Computed values

We ran LDA on tetragonal GaAl₂N₃ (space group I4/mmm, tetragonal) ((001) biaxial strain, ε = +1.6%) and found that its volume is 9 Å³ per atom.
We ran vdW-DF2 on scheelite-type CaMoO₄ and found that its volume is 14 Å³ per atom. When it is measured, the volume is 12.99 Å³/atom (298 K, diffraction).